Computed values

Within vdW-DF-cx, Bi2OS2 (P4/nmm) is found to have a calculated VBM–CBM gap of 0.87 eV. Measurements on Bi2OS2 (P4/nmm) find a band gap of 0.99 eV (tetragonal layered, CeOBiS2 type, powder, diffuse reflectance).
Within r2SCAN, a (013)-oriented Pd<sub>2</sub>Nb surface (Immm, orthorhombic) is found to have a specific surface energy of 2.13 J m-2.